Computed values

Experiment gives unstrained SiO2 (P6222) a volume of 13.23 Å³/atom (diffraction). non-SCC DFTB (tight binding) gives high quartz (SiO2) (+2.4% uniaxial strain along [1-100]) a volume of 13.1 Å3/atom.

PET-OMat-S (machine-learned potential) gives ZrTa3C4 in C2/m a volume of 11.6 Å3/atom.

PBE+D3(BJ) gives trigonal MoReS3Te in P3m1 (at 1.5 GPa) a volume of 18.5 Å3/atom.

SevenNet-0 (machine-learned potential) gives monoclinic CoNiGeSi in P2_1/m a volume of 12.6 Å3/atom.

PBEsol predicts that trigonal InGaAlP3 in P3m1 (+1% biaxial strain in the (0001) plane) has a volume of 22.2 Å3/atom.

PET-OMat-S (machine-learned potential) predicts that trigonal VNbN2 in P3m1 (at 10 GPa) has a volume of 11.2 Å3/atom.

PBE predicts that triclinic SiGe3N4O2 in P1 (+0.8% uniaxial strain along [010]) has a volume of 13.8 Å3/atom.

PBEsol gives monoclinic CdSnO3 in C2/m a volume of 14.0 Å3/atom.

MACE-MPA-0+D3(BJ) (machine-learned potential) gives rhombohedral TlInP2 in R3m (+1% biaxial strain in the (11-20) plane) a volume of 26.7 Å3/atom.

MACE-MPA-0 (machine-learned potential) gives B20 CoSi in P2_13 (+1.2% biaxial strain in the (001) plane) a volume of 10.9 Å3/atom.

PBEsol predicts that ZnCd3S2Se2 in P3m1 has a volume of 25.0 Å3/atom.

When MgSiO3 (R-3) is measured, the volume is 8.75 Å³/atom (diffraction). LDA predicts that akimotoite (MgSiO3) in R-3 has a volume of 8.6 Å3/atom.

revPBE+D3(BJ) gives ZnSe2 in P-3m1 a volume of 19.1 Å3/atom.

rev-vdW-DF2 predicts that monoclinic ordered GeS0.125Se0.875 in Cm has a volume of 23.1 Å3/atom.

rev-vdW-DF2 predicts that trigonal PdCo2Si6 in P-3m1 has a volume of 13.8 Å3/atom.

r2SCAN predicts that tetragonal KNaAl2Te4 in I422 (+1.5% uniaxial strain along [001]) has a volume of 31.5 Å3/atom.

PET-OMAD-S (machine-learned potential) gives CdSnSeTe in P3m1 a volume of 32.9 Å3/atom.

MACE-MPA-0 (machine-learned potential) gives orthorhombic Sn2SbNbO6 in Amm2 a volume of 17.5 Å3/atom.

PET-OMat-S (machine-learned potential) predicts that cubic Li3Zn in Fm-3m has a volume of 16.3 Å3/atom.

revPBE+D3(BJ)+U predicts that orthorhombic ordered Mg0.5Zn0.5O in Pmc2_1 has a volume of 11.4 Å3/atom.

PBE+D3(BJ) gives orthorhombic ordered WS1.5Te0.5 in Imm2 a volume of 19.3 Å3/atom.

Experimentally, CrO3 (Ama2) has a volume of 14.71 Å³/atom (diffraction). PBE+D3(BJ) predicts that orthorhombic CrO3 in Ama2 has a volume of 14.6 Å3/atom.

MACE-MPA-0 (machine-learned potential) predicts that Ba2ZrTiO6 in Pmm2 has a volume of 14.5 Å3/atom.

In the lab, KHF2 (I4/mcm) shows a volume of 13.68 Å³/atom (diffraction). LDA predicts that tetragonal KHF2 in I4/mcm has a volume of 12.1 Å3/atom.

PBEsol predicts that monoclinic HfSn2N4 in P2_1/m (at 5 GPa) has a volume of 15.0 Å3/atom.

PBEsol predicts that monoclinic Ga4AlPAs4 in Cm has a volume of 22.2 Å3/atom.

MACE-MPA-0 (machine-learned potential) predicts that monoclinic YCN in C2/m has a volume of 14.5 Å3/atom.

PBE predicts that CsCl-type LiMg (at 1.5 GPa) has a volume of 19.2 Å3/atom.

PET-OMAD-S+D3(BJ) (machine-learned potential) predicts that WMo3S8 in Pmm2 (at 3 GPa) has a volume of 15.8 Å3/atom.

Experiment gives unstrained AlAs (F-43m) a volume of 22.67 Å³/atom (diffraction). SevenNet-0 (machine-learned potential) gives wurtzite AlAs (-1.5% biaxial strain in the (0001) plane) a volume of 23.1 Å3/atom.

PET-OMat-S (machine-learned potential) gives monoclinic ordered TiGe0.25Si1.75 in C2 (-1.2% uniaxial strain along [001]) a volume of 14.3 Å3/atom.

LAK predicts that In2Ga2SeTe3 in Fmm2 (at 3 GPa) has a volume of 29.7 Å3/atom.